[r2SCAN meta-GGA] Hf4CoNi3Ge4 (I-42m): density of states N(E) averaged over approximately E_F ± 0.4 eV = 0.581 states/eV per atom
[r2SCAN meta-GGA] Ni2 Si1 V1 (P2₁/m), under 20 GPa pressure: lattice parameter a = 4.782 Å, unit cell dimension b = 3.667 Å, c = 5.013 Å, volumetric mass density = 7.703 g/cc, mean nearest-neighbor separation = 2.292 Å, minimum first-shell coordination distance d_min of Ni = 2.212 Å
[r2SCAN meta-GGA] indium(III) antimonide (InSb) (Cmcm), under 1 GPa pressure: power reflection coefficient at 589 nm = 69.34 %, index of refraction n for 589 nm light = 3.640, extinction coefficient κ (λ = 589 nm) = 5.096, index of refraction n for 193 nm light = 0.776, extinction coefficient κ (λ = 193 nm) = 2.135 [lab value: InSb (F-43m) at ambient pressure: refractive index = 3.96 (298 K)]
[rev-vdW-DF2] Mo3WSe8 (Cm): energy relative to the R3m ordering = 0.002 meV/atom
[DFT (PBEsol)] Ge2 La2 Lu2 O1 (I4/mmm): bulk modulus K = 83 GPa
[LAK] Ag4 Al1 Zn5 (P4/mmm) (remark: doubtful): density of states N(E) averaged over approximately E_F ± 0.2 eV = 0.250 states/eV per atom
[r2SCAN meta-GGA] LuInCr2O8 (P-3m1): volume per atom = 16.9 Å^3/atom
[DFT (PBEsol)] As1 In6 P3 Sb2 (P3m1), uniaxial [0001] strain of +1%: strain energy = 0.783 meV/atom, axial stress under uniaxial loading (tensile positive) = 0.881 GPa
[GW (G0W0 from PBEsol)] β-trilithium phosphate, uniaxial [100] strain of -3%: theoretical band gap E_g = 8.98 eV [lab value: unstrained Li3PO4 (Pnma): optical gap = 8.37 eV (single crystal, 78 K, optical absorption edge at K = 100 cm-1)]
[DFT (PBEsol)] Ag1 Ca2 S4 Sc1 (P2/m), +2.4% axial strain along [100] at fixed cross-section: strain energy = 4.066 meV/atom, axial stress under uniaxial loading (tensile positive) = 2.765 GPa
[r2SCAN+rVV10] Bi1 Sb1 Sn1 Te4 (P2₁/m): volumetric mass density = 6.792 g/cc, mean nearest-neighbor separation = 3.044 Å, lattice parameter a = 7.591 Å, unit cell dimension b = 4.379 Å, c = 14.34 Å, conventional unit cell angle β = 100.1 deg
[r2SCAN+D3(BJ)] Al3 Ga5 S1 Se7 (P3m1), applied [11-20]–[0001] shear of +3%: theoretical band gap E_g = 1.23 eV
[r2SCAN+D3(BJ)] L-Mg₂NF: volume per atom = 10.7 Å^3/atom [lab value: volume = 11.00 Å³/atom (diffraction)]
[HSE06 hybrid DFT] Cd1 Hg3 Mg1 Se5 (Imm2): volume per atom = 28.7 Å^3/atom
[DFT (PBEsol)] Pd1 Ru3 V8 (P4/mmm) (remark: without LO-TO splitting): maximum zone-center phonon frequency (no LO-TO splitting) = 348 cm^-1
[WC] C3 Pb7 Si2 (P3m1) (remark: doubtful: it includes the strain energy of another functional's geometry): formation energy = 0.77 eV/atom